| compound | space group | method | result | experiment |
|---|---|---|---|---|
| Mn<sub>4</sub>Rh<sub>5</sub>As | P4/m | DFT (r2SCAN) | energy above the convex hull of competing phases 21 meV per atom; DOS at E<sub>F</sub> 0.33 per eV per atom | - |
| Li<sub>2</sub>BeSiO<sub>4</sub> | I-4 | DFT (r2SCAN) | compression modulus 118 GPa | - |
| Fe<sub>7</sub>Sn | Im-3m | DFT (r2SCAN) | formation enthalpy 0.1 eV atom⁻¹ | - |
| CsVF3 | R-3m | r²SCAN+rVV10 | largest atom-resolved magnetic moment 2.27 Bohr magnetons; spontaneous magnetization 0.00 T; energy gain of the FM state over the most stable alternative spin configuration -82 meV per magnetic atom | - |
| AgF<sub>3</sub> | C2/c | DFT (r2SCAN) | volume per atom 14 Å3/atom | - |
| ε-FeO(OH) | Pmn21 | G0W0@HSE06 | minimum spin-conserving direct band gap (HSE06+G0W0) 4.08 eV; spin splitting of the conduction band edge (HSE06+G0W0) 0.00 eV; HSE06+G0W0 band gap 4.05 eV; splitting between majority- and minority-spin valence band edges in HSE06-based G0W0 0.00 eV | - |
| Bi<sub>2</sub>Th<sub>3</sub>O<sub>7</sub>Te<sub>2</sub> | P-3m1 | r²SCAN+rVV10 | magnetization M 0.0 μ_B/atom | - |
| SrMoO3 | Pm-3m | DFT-PBEsol | magnetization M 0.0 μ_B/atom | - |
| Zr<sub>2</sub>N<sub>2</sub>S | P-3m1 | DFT (r2SCAN) | elastic shear modulus 85 GPa; modulus of elasticity in tension 218 GPa | - |
| HgReCl<sub>6</sub> | R-3 | r²SCAN+rVV10 | theoretical density 5.33 g cm⁻³; cohesive energy per atom 2.94 eV atom⁻¹ | - |
| inverse trirutile Mn<sub>2</sub>TeO<sub>6</sub> | P4<sub>2</sub>/mnm | r²SCAN+rVV10 | formation enthalpy -1.7 eV atom⁻¹ | - |
| LiF | Fm-3m | the RPA on the volume (on PBEsol's orbitals) | RPA equilibrium volume 8.01 Å3/atom | volume 8.17 Å³/atom (diffraction) |
| NaFe(CN)<sub>3</sub> | R-3m | DFT-PBE | volume per atom 15 Å3/atom | - |
| alpha-MnTe | - | r²SCAN+rVV10 | volume per atom 24 Å3/atom | volume 24.89 Å³/atom (diffraction) |
| Cs<sub>13</sub>Fe<sub>4</sub>O<sub>17</sub> | P1 | r²SCAN+U | theoretical density 4.58 g cm⁻³; energy above the convex hull of competing phases 32 meV per atom | - |
| NH<sub>4</sub>FeO<sub>2</sub> | I-42d | DFT (r2SCAN) | theoretical density 2.63 g cm⁻³; energy above the convex hull of competing phases 16 meV per atom; cohesive energy per atom 3.94 eV atom⁻¹ | - |